Calculated properties

According to LDA, cubic perovskite calcium metastannate (Pm3̄m) has a polycrystalline Poisson's ratio ν (Hill average) of 0.276, a polycrystalline longitudinal elastic wave velocity v_l of 7.421 km s⁻¹, a polycrystalline transverse sound velocity of 4.128 km s⁻¹ and a Θ_D (elastic) of 589.6 K. Measurements on CaSnO3 (orthorhombic, Pnma) find a longitudinal speed of sound of 6.97 km/s (polycrystal). Measurements on CaSnO3 (perovskite structure, Pnma) find a transverse speed of sound of 3.87 km/s (polycrystal). At the PBEsol level, antifluorite magnesium methanide shows a bulk modulus B_0 of 95 GPa. In the lab, it shows a bulk modulus of 87 GPa (cubic). According to rigid-ion Morse (force field), Ti₂CaBaO₆ (P4mm) (under biaxial strain of +2% in the (001) plane, other dimensions fixed) (remark: doubtful: it relaxed to a cell whose proportions differ from the given one's by over 8%) has an E_strained − E_unstrained of 10.72 meV per atom and a mean in-plane stress (negative in compression) of 6.695 GPa. According to PBEsol+D3(BJ), zinc blende gallium(III) antimonide (F4̄3m) has a bulk modulus B_0 of 57 GPa. Experimentally, GaSb (F-43m) has a bulk modulus of 57 GPa (zincblende). At the MACE-MPA-0+D3(BJ) (machine-learned potential) level, Ga₂In₂SbAs₃ (Pm) shows a formation energy of -0.2 eV per atom. According to MACE-MPA-0 (machine-learned potential), CoNiSi4 (P4/mmm) (+1% biaxial strain in the (001) plane) has an average volume per atom of 13 Å^3/atom. At the LDA level, Co₆ZrGe₆ (P6/mmm) shows an average volume per atom of 13 Å^3/atom. In the lab, it shows a volume of 13.32 Å³/atom (diffraction). At the PBE level, TiCr₄CN₄ (P3m1) shows a formation energy of -0.5 eV per atom. At the r2SCAN level, Ca2BiNbO6 (Amm2) shows a density of 3.778 g/cm^3, an avg. NN distance r_NN of 2.001 angstrom, an a-axis lattice constant of 7.421 angstrom, a unit-cell parameter b of 5.958 angstrom, a length of lattice vector c of 9.504 angstrom and a mean distance d_avg of the 3 nearest atoms from the Ca site of 2.319 angstrom. At the LDA level, AlGaPSb (P3m1) (remark: doubtful: the gap is so narrow that the bands may be inverted) shows an electron effective mass m* of 0.19 m0. At the PBEsol level, AlBNP (R3m) shows a formation energy of -0.8 eV per atom. At the HSE06@PBE level, CuPt-ordered InGaP2 (R3m) (-3.6% biaxial strain in the (10-10) plane, other dimensions held) shows a theoretical energy band gap of 1.5 eV. Experiment gives unstrained Ga0.5In0.5P (CuPt-ordered, R3m) a band gap of 1.85 eV (298 K, ordered alloy, smallest gap observed). At the PBE level, AuPd (R3̄m) (+1.2% [11̄00] uniaxial strain) (remark: doubtful: the average over energy may be far from the value at the Fermi level itself, and can even change the other way) shows a density of states within about 0.2 eV of the Fermi energy of 0.664 states/eV per atom. According to GW (G0W0 from LDA), Ga₂PAs (P3m1) has a theoretical energy band gap of 1.3 eV. Experiment gives GaP0.5As0.5 (alloy, F-43m) a band gap of 2.05 eV. According to PBEsol, PtPdCo₂ (P2₁/m) (cell parameters taken from Co₂PdNi) has an avg. NN distance r_NN of 2.451 angstrom and a mean distance d_avg of the 12 nearest atoms from the Pt site of 2.566 angstrom. At the PBE level, ZnMg₃O₄ (Cmmm) (-1.6% [010] uniaxial strain) (remark: doubtful) shows a hole effective mass m_h* harmonically averaged over directions of 1.305 m0. At the PBE level, ZrSiN₂O (Cm) shows a mean distance d_avg of the 4 nearest atoms from the Zr site of 2.070 angstrom. According to r2SCAN, HgCdTe₂ (Pmc2₁) (+1.2% [100] uniaxial strain) has an a-axis lattice constant of 4.698 angstrom, a unit-cell parameter b of 7.976 angstrom, a length of lattice vector c of 7.596 angstrom, a density of 6.629 g/cm^3, an avg. NN distance r_NN of 2.842 angstrom and a shortest bond length from Cd to its first coordination sphere of 2.840 angstrom. According to RPBE, Al₂Ga₂La₃Cl (Cm) (+0.8% [010] uniaxial strain) has a density of states within about 0.4 eV of the Fermi energy of 0.421 states/eV per atom. At the PBE+U level, Co₂SrAs₂O₈ (P1̄) shows a maximum site-projected spin moment of 2.720 μB. At the GLLB-SC level, Pb₂SSe (P4/nmm) ((001)-plane biaxial strain: -1.5%) shows an electron effective mass m* of 0.17 m0. At the PET-MAD-S 1.6 (machine-learned potential) level, Nb₄CN₃ (P3m1) (remark: without LO-TO splitting) shows a highest Γ-point phonon frequency of 655 cm⁻¹. At the WC level, GeSi₃O₈ (Immm) shows a hole effective mass m_h* harmonically averaged over directions of 1.259 m0. At the LDA level, Ga₃InAl₂N₃As₃ (P31m) shows an average volume per atom of 17 Å^3/atom. At the PBE level, In₄PAsSb₂ (R3m) ((0001)-plane biaxial strain: +1%) shows an average volume per atom of 33 Å^3/atom. At the PET-OMat-S (machine-learned potential) level, V₂BiTaO₁₀ (Pm) (under 2 GPa pressure) shows an average volume per atom of 14 Å^3/atom. According to PBE+D3(BJ), SnGaAg (I4mm) has a theoretical energy band gap of 0.0 eV. At the SCAN level, Co₂LaSi (R3̄m) (remark: doubtful: it includes the strain energy of another functional's geometry) shows a formation energy of -0.4 eV per atom. According to PBEsol, PtCoRuSi₆ (P3m1) has a formation energy of -0.5 eV per atom. At the r2SCAN level, Ti₂ZrBa₃O₉ (Amm2) shows a formation energy of -3.5 eV per atom. According to HSE06, 27R-carborundum (+3% [0001] uniaxial strain) has a theoretical lowest direct band-gap energy E_dir of 4.157 eV. Measurements on unstrained SiC (cubic, F-43m) find a smallest direct gap of 6.0 eV (300 K). According to PET-OMAD-S (machine-learned potential), SnCaNP (R3m) has a lowest zone-center optical phonon frequency (negative if imaginary) of 98.55 cm⁻¹.